Computed values

Within r2SCAN+rVV10, Al2B4P5N [C222] is found to have a calculated energy band gap of 0.6 eV.
Br substituting for Se in a sheet of GaSe (1 in 18) was studied in DFT-PBE, where its a equals 3.852 angstrom, its height difference Δz between the highest and lowest atoms equals 4.827 angstrom, its mean dopant-site bond length (CN = 3) equals 2.689 angstrom and its ΔA_atom/A_atom equals 1.843 %.
Within PBE+D3(BJ), a 2D sheet of vanadium(III) oxyfluoride (VOF) [Pmmn] (2 layers) is found to have a total magnetic moment per atom of 0.7 μB per atom.
InAl2Sb3 (11-20) [P3m1] (9.0 Å film) was studied in PBEsol+D3 (remark: doubtful: it includes the strain energy of another functional's geometry), where its surface energy equals 0.7 J/m^2.
Within DFT-HSE06, MgZnAl4S8 [F-43m] is found to have a calculated energy band gap of 3.5 eV.
Ca4Bi2O (1 0 0) [I4/mmm] (4.7 Å film) was studied in DFT (LDA) (remark: doubtful: it includes the strain energy of another functional's geometry), where its surface energy equals 0.9 J/m^2.
Within LDA (VWN)+SOC, S substituting for Cl in a sheet of YCl (25% S) is found to have a density of states within about 0.4 eV of the Fermi energy of 0.925 states/eV per atom.
Within DFT-PBE, HfTiSi2 [Pmn21] is found to have a density of states within about 0.2 eV of the Fermi energy of 0.268 states/eV per atom.
In2PBr (1 0 0) [Pmn21] (8.3 Å film) was studied in HSE06@PBE, where its calculated lowest direct bandgap equals 1.423 eV.
SnGeO4 (0 0 1) [I41/a] (8.0 Å film) was studied in DFT-PBEsol, where its ionization energy equals 7.9 eV.
Within PBE+D3(BJ), a 2D sheet of Ga2SeS [P-3m1] (2 layers) is found to have a mean NN distance of 2.410 angstrom, a height difference Δz between the highest and lowest atoms of 12.64 angstrom and an average interlayer distance d of 8.001 angstrom.
The neutral V(Sn) defect in zinc-blende SiSn (32-atom cell, Sn-rich) was studied in DFT-r2SCAN (remark: doubtful: it includes the strain energy of another functional's geometry), where its defect formation energy equals 4.1 eV.
NiCu4 [C2/m] was studied in DFT (LDA), where its density of states within about 0.2 eV of the Fermi energy equals 0.429 states/eV per atom.
caesium nickel chloride (CsNiCl3) [P63/mmc] was studied in PET-OMat-S (machine-learned potential), where its elastic modulus C44 equals 2.67 GPa, its Poisson's ratio (Hill) equals 0.323, its isotropic aggregate V_P equals 2.624 km/s, its polycrystalline transverse sound velocity equals 1.343 km/s and its θ_D from the mean sound velocity equals 148.0 K. Experiment gives it a C44 of 6 GPa (295 K, ultrasonic phase comparison).
Within DFT (LDA), the (10-10) surface plane of tungsten mononitride (WN) [P63mc] (9.9 Å film) is found to have a surface energy of 1.6 J/m^2.
Ti2NbTa2C5 [C2/m] was studied in DFT-PBE, where its a equals 9.886 angstrom, its cell parameter along the b axis equals 4.436 angstrom and its c-axis length equals 6.992 angstrom.
Within DFT-PBEsol, AuCu3-type ScIn3 (1 1 1) (5.1 Å film) (remark: doubtful) is found to have a density of states within about 0.2 eV of the Fermi energy of 0.980 states/eV per atom.
GaAlS3 (0 0 1) [C2/m] (20.6 Å film) was studied in HSE06@PBE, where its calculated energy band gap equals 2.3 eV.
Within DFT-PBE, a film, in (100) orientation, of GaAl3 (about 13 Å thick ({211} on the underlying cubic axes), with Si for the outermost Ga) is found to have a mean NN distance of 2.753 angstrom, a height difference Δz between the highest and lowest atoms of 11.82 angstrom and a nearest-neighbor distance between a substituted site and the rest of the film of 2.662 angstrom.
Within SevenNet-0 (machine-learned potential), HgZnS2 [P3m1] is found to have an E_form of -0.4 eV atom⁻¹.
PtNi6 (1 0 0) [C2/m] (5.0 Å film) was studied in DFT-PBEsol, where its density of states within about 0.2 eV of the Fermi energy equals 1.766 states/eV per atom, its spin polarization around the Fermi energy equals -75.33 % and its maximum site-projected spin moment equals 0.754 Bohr magnetons.
Mg3ZnS4 (11-20) [P-6m2] (4.2 Å film) was studied in MACE-MPA-0 (machine-learned potential), where its surface energy equals 0.5 J/m^2.
The Si(Sb) defect in In2PSb [P3m1] (under +0.5% of biaxial strain in the (0001) plane, 1 in 9) was studied in DFT (LDA), where its substitution energy E_sub equals 0.7 eV.
Ti3Mo4 [C2/m] was studied in EAM (force field), where its average volume per atom equals 16 Å³ per atom.
SnSb2Te4 [R-3m] was studied in TPSS (remark: doubtful: it includes the strain energy of another functional's geometry), where its E_form equals -0.2 eV atom⁻¹. In the lab, SnSb2Te4 (R-3m) shows a formation enthalpy of -143.6 kJ/mol (298 K, EMF measurements).
HfNb3N4 (1 0 0) [Imm2] (6.0 Å film) was studied in DFT-PBE, where its mean NN distance equals 2.085 angstrom, its slab thickness between the outermost nuclei equals 4.592 angstrom and its minimum interatomic distance equals 2.002 angstrom.
Bi2NbVO8 [I-4m2] was studied in DFT-PBEsol, where its crystallographic density D_x equals 6.403 g/cm³, its mean NN distance equals 1.881 angstrom, its a equals 7.372 angstrom, its c-axis length equals 6.582 angstrom, its avg. distance from V to its 4 NNs equals 1.721 angstrom and its avg. distance from Nb to its 4 NNs equals 1.843 angstrom.
Within DFT-PBEsol, the (010) surface of TcO2 [P21/c] (7.1 Å film) is found to have a surface energy of 1.8 J/m^2.
Within DFT (LDA), BST 50/50 (BaSrTi2O6) [Fm-3m] is found to have a bulk modulus of 196 GPa.
Within PBE+D3(BJ), a neutral H interstitial in HfTaS3Se [P3m1] (24-atom cell) is found to have a maximum change in position of a host atom of 0.302 angstrom.
BaPb3S2O10 [Cm] was studied in DFT-PBEsol, where its conduction-band effective mass equals 0.84 mₑ.
The neutral V(O) defect (4-fold site) in lanthanum sesquioxide (La2O3) [C2/m] (under -2.4% of biaxial strain in the (10-10) plane, 30-atom cell) was studied in DFT (LDA), where its mean outward NN displacement Δr around the defect equals 0.064 angstrom and its maximum change in position of a host atom equals 0.105 angstrom.